[r2SCAN meta-GGA] Sn4GeSi9 in No. 8, neutral Va_{Sn} center (site 4 of 4), 42-atom host supercell (remark: doubtful: a label or description may not fit the structure that was computed): D(E) averaged from about 0.4 eV below to about 0.4 eV above E_F = 0.152 states/eV per atom
[DFT-LDA] BaIrIn2 in No. 63, (110) surface, 12.3-Å-thick slab: work function Φ = 3.8 eV
[DFT (PBEsol)] Mg3ZnO4 in C2/c, neutral Mg vacancy (site 1 of 2), 32-atom cell (remark: doubtful: the moment doesn't fit the electron count, so bands are partly filled on this k-mesh): calculated maximum bandgap in the neighbourhood of the Fermi energy = 3.329 eV, calculated electronic gap between occupied and empty levels = 0.000 eV
[r2SCAN meta-GGA] In3Te2 in R-3m (remark: doubtful: it includes the strain energy of another functional's geometry): ΔH_f = -0.3 eV per atom
[DFT (PBEsol)] NbNi in No. 129: C33 = 306.2 GPa, C44 = 90.21 GPa, VRH Poisson's ratio = 0.396
[DFT-LDA] ZnAlPS, thin (11-20)-oriented layer, thickness t ≈ 13 Å (ordered-cell indices): E_vac − E_VBM = 5.9 eV
[WC] TiRu, thin (110)-oriented layer, approx. thickness 9 Å, Fe instead of the outermost Ti: work function Φ = 4.7 eV
[DFT-LDA] Rb2HfF6 in P-3m1, Cs substituting for Rb, 1 in 6 (remark: doubtful: it includes the strain energy of another functional's geometry): substitution energy = 0.0 eV
[DFT-LDA] MgTi3C in No. 221, In_{Mg} center, 1 out of 8: D(E) averaged from about 0.4 eV below to about 0.4 eV above E_F = 0.655 states/eV per atom
[DFT (PBEsol)] CaZnO2 in No. 62, Lu_{Ca} center, 1 out of 8: calculated maximum bandgap in the neighbourhood of the Fermi energy = 1.900 eV, calculated electronic gap between occupied and empty levels = 0.000 eV
[DFT (PBEsol)] MgNi2Si2 in No. 139, In_{Si} center, 1 out of 10: D(E) averaged from about 0.4 eV below to about 0.4 eV above E_F = 0.485 states/eV per atom
[r2SCAN meta-GGA] Pt5Al in No. 12, Cu_{Pt} center (site 2 of 3), 1 out of 30: substitution energy = -0.1 eV
[r2SCAN meta-GGA] SnGeS2Se2 in P21/m: hole eff. mass (directional harmonic avg.) = 0.586 m0
[PET-OMat-S (machine-learned potential)] NbRhNi in No. 38, (100) surface, 5.8-Å-thick slab: γ_surf = 2.3 J m⁻²
[DFT (PBEsol)] MgRuGa2 in No. 14: ΔH_f = -0.3 eV per atom
[DFT-LDA] MnGa2S4 (manganese gallium sulfide) in No. 160: net magnetization = 0.6 μB/atom
[AM05] Y3Sc2InN6 in C2, Ca substituting for Y (site 1 of 3), 1 in 9 (remark: doubtful: it includes the strain energy of another functional's geometry): substitution energy = 2.5 eV
[DFT (PBEsol)] VCo3Ni3 in No. 176: C13 = 135.8 GPa, C33 = 457.8 GPa, C44 = 95.80 GPa, largest local magnetic moment (spin contribution) = 1.485 μ_B, VRH Poisson's ratio = 0.299, polycrystalline longitudinal elastic wave velocity v_l = 6.525 km s⁻¹
[DFT (PBEsol)] Y2Sc2CSb2 in No. 139, Bi_{Sb} center, 1 out of 10: substitution energy = 0.6 eV
[AM05] Pt5Ni4Cu in P4/mmm, Ga substituting for Pt (site 1 of 3), 20% Ga: D(E) averaged from about 0.4 eV below to about 0.4 eV above E_F = 1.289 states/eV per atom, net μ_spin per cell = 0.000 μ_B, largest local magnetic moment (spin contribution) = 0.000 μ_B
[r2SCAN meta-GGA] Ga2SeS in No. 166, neutral Va_{Ga} center (next to 1 Ga and 3 Se), 32-atom cell, μ_i = μ_i(pure element) (remark: doubtful: it includes the strain energy of another functional's geometry): E_f = 2.8 eV
[PET-MAD-S 1.6 (machine-learned potential)] rock-salt stannous telluride, Bi_{Te} center, 1 out of 16: substitution energy = 0.9 eV
[r2SCAN meta-GGA] velikite (Cu2HgSnS4), Mg_{Cu} center, 1 out of 8: substitution energy = -1.5 eV
[DFT-LDA] SnSi6C in No. 8, (010) surface, 5.5-Å-thick slab: electron affinity χ = 5.0 eV
[DFT (PBEsol)] TiMo2Al8 in No. 8, neutral Va_{Mo} center (next to 11 Al and 1 Ti), 33-atom cell, μ_i = μ_i(pure element): E_f = 1.9 eV
[PBEsol+SOC] Ti3MoCo2Si3 in Amm2, (010) surface, 5.4 Å film: work function Φ = 4.1 eV
[PET-OMat-S (machine-learned potential)] Be8PO7 in No. 9, middle impurity pair (remark: doubtful: the cell, or its vacuum, may be too small for this result): binding energy E_b of the defect pair (negative for attraction) = -1.179 eV
[r2SCAN meta-GGA] YScInAl in No. 216, neutral Va_{Sc} center, 32-atom host supercell: mean outward relaxation of the nearest neighbours around the defect = -0.042 Å, max. displacement of host atoms = 0.072 Å
[PET-OMat-S (machine-learned potential)] La6Rh4Pd in I-42m, Zn substituting for Pd, 1 in 4: substitution energy = 1.0 eV
[BEEF-vdW] UCoGe in No. 62: net magnetization = 0.5 μB/atom; vs experimental value: saturation moment per atom 0.01 μB (orthorhombic TiNiSi-type)
[HSE06 hybrid DFT] BaPtNiAl5 in No. 44, (100) surface, 8.2-Å-thick slab: D(E) averaged from about 0.2 eV below to about 0.2 eV above E_F = 0.472 states/eV per atom
[r2SCAN meta-GGA] Y5Ru2O12 in No. 12: net magnetization = 0.3 μB/atom